TlLaOSe (P2₁/m, no. 11) / r²SCAN+rVV10 / volume 24.0 Å³/atom
RbNaV₂O₆ (P1̄, no. 2) / r2SCAN meta-GGA / volume 17.8 Å³/atom
MnSeO₃ (Pnma, no. 62) / r²SCAN+U+rVV10 / volume 12.2 Å³/atom; vs measured: volume 12.33 Å³/atom (diffraction)
Gd2Pd2Pb (P4/mbm) / r2SCAN meta-GGA / volume 22.9 Å³/atom; vs measured: volume 22.54 Å³/atom (diffraction)
TlCr₅Te₈ (C2/m, no. 12) / r2SCAN meta-GGA / volume 27.2 Å³/atom
Ca2HIO6 (P1) / r2SCAN meta-GGA / volume 13.8 Å³/atom
Fr₂KYCl₆ (Fm3̄m, no. 225) / r²SCAN0 / volume 35.3 Å³/atom
Cu₂SnBr₆ (C2, no. 5) / r²SCAN+rVV10 / volume 26.8 Å³/atom
RhAl3 (Pm-3n) / DFT (PBE) / volume 14.8 Å³/atom
Sn₂SbSe₂I₃ (Cmc2₁, no. 36) / r²SCAN+rVV10 / volume 34.4 Å³/atom
KCr3O4 (Pmmm) / r²SCAN+U / volume 12.8 Å³/atom
Na₅TlO₃ (P3m1, no. 156) / HSE06 hybrid DFT / volume 16.7 Å³/atom
CaSO4 (I41/amd) / DFT (PBE) / volume 12.9 Å³/atom; vs measured: CaSO4 (Cmcm): volume 12.76 Å³/atom (diffraction)
Rh₃Si (Pnma, no. 62) / r2SCAN meta-GGA / volume 13.3 Å³/atom
Fe₃PdN (Pm3̄m, no. 221) / r2SCAN meta-GGA / volume 11.4 Å³/atom
ThMgSn (I4/mmm, no. 139) / r2SCAN meta-GGA / volume 27.2 Å³/atom
AlReTcO6 (P42nm) / r2SCAN meta-GGA / volume 10.0 Å³/atom
CsSb(PO₄)₂ (P3̄, no. 147) / r²SCAN+rVV10 / volume 15.3 Å³/atom; vs measured: volume 15.50 Å³/atom (293 K, diffraction)
Rb2FeF4 (I4/mmm) / r²SCAN+U / volume 17.4 Å³/atom
PbAl₂Te₄ (I4̄, no. 82) / r²SCAN+rVV10 / volume 33.5 Å³/atom
SeOBr2 (P-1) / PBE+D3 / volume 29.5 Å³/atom
Rb2SnI6 (P4/mnc) / DFT (PBE) / volume 45.9 Å³/atom; vs measured: Rb2SnI6 (Fm-3m): volume 43.36 Å³/atom (diffraction)
Nd2CuO4-type La₂PdO₄, treated as non-magnetic / DFT (PBE) / volume 15.1 Å³/atom; vs measured: La2PdO4 (I4/mmm): volume 14.82 Å³/atom (diffraction)
cubic perovskite RbPbCl₃ / HSE06 hybrid DFT / volume 36.7 Å³/atom